Computed values

| compound | symmetry | method | remark | result | experiment |
|---|---|---|---|---|---|
| Tl2MnVBr6 | P21/c | r²SCAN+U+rVV10 | - | maximum atomic magnetic moment μ_max 4.55 μB; μ0M 0.33 T; energy advantage of parallel spin alignment over the best alternative arrangement 3 meV per magnetic atom | - |
| cobalt boride Co2B | I4/mcm | r2SCAN meta-GGA | - | maximum atomic magnetic moment μ_max 1.43 μB; Fermi-level spin polarization magnitude 47 % | ordered moment = 0.764 μB (for Co, saturation magnetization) |
| indium chromium oxide InCrO3 | R3c | r²SCAN+U | - | maximum atomic magnetic moment μ_max 2.46 μB; μ0M 0.63 T; energy advantage of parallel spin alignment over the best alternative arrangement 0.5 meV per magnetic atom | InCrO3 (Pnma): ordered moment = 2.5 μB (for Cr, 1.5 K, neutron powder diffraction) |
| YCr2Si2C | P4/mmm | r2SCAN meta-GGA | - | maximum atomic magnetic moment μ_max 1.35 μB; μ0M 0.00 T; Fermi-level spin polarization magnitude 0.0 %; energy advantage of parallel spin alignment over the best alternative arrangement -18 meV per magnetic atom | - |
| copper nickel iron oxide CuNi2FeO4 | Cmmm | r²SCAN+U | - | maximum atomic magnetic moment μ_max 3.94 μB; μ0M 0.15 T; Fermi-level spin polarization magnitude 48 % | - |
| Mo7Mn | Im-3m | r2SCAN meta-GGA | - | maximum atomic magnetic moment μ_max 3.22 μB; μ0M 0.22 T; Fermi-level spin polarization magnitude 2 %; energy advantage of parallel spin alignment over the best alternative arrangement 147 meV per magnetic atom | - |
| cerium telluride Ce3Te4 | I-43d | r2SCAN meta-GGA | - | maximum atomic magnetic moment μ_max 1.23 μB; μ0M 0.20 T; Fermi-level spin polarization magnitude 98 %; energy advantage of parallel spin alignment over the best alternative arrangement 17 meV per magnetic atom | ordered moment = 0.66 μB (for Ce, at 1.5 K, by neutron diffraction, on a powder) |
| technetium aluminum germanide Tc2Al2Ge | P-3m1 | r2SCAN meta-GGA | - | maximum atomic magnetic moment μ_max 0.42 μB; μ0M 0.14 T; Fermi-level spin polarization magnitude 42 %; energy advantage of parallel spin alignment over the best alternative arrangement 9 meV per magnetic atom | - |
| Sc2ZrN | P63/mmc | r2SCAN meta-GGA | the magnetic order is undecided | maximum atomic magnetic moment μ_max 0.08 μB; μ0M 0.09 T; Fermi-level spin polarization magnitude 29 %; energy advantage of parallel spin alignment over the best alternative arrangement 2.5 meV per magnetic atom | - |
| barium monoferrite (Fe2BaS4) | - | r²SCAN+rVV10 | - | maximum atomic magnetic moment μ_max 3.12 μB; μ0M 0.00 T | - |
| gadolinium cobalt boride GdCo2B2 | I4/mmm | r2SCAN meta-GGA | the magnetic order is undecided | maximum atomic magnetic moment μ_max 7.06 μB; μ0M 1.38 T; Fermi-level spin polarization magnitude 6 %; energy advantage of parallel spin alignment over the best alternative arrangement 3 meV per magnetic atom | saturation moment per atom = 1.28 μB |
| V2Ga5 | P4/mbm | r²SCAN+rVV10 | - | maximum atomic magnetic moment μ_max 1.69 μB; μ0M 0.00 T; Fermi-level spin polarization magnitude 0.0 %; energy advantage of parallel spin alignment over the best alternative arrangement -113 meV per magnetic atom | - |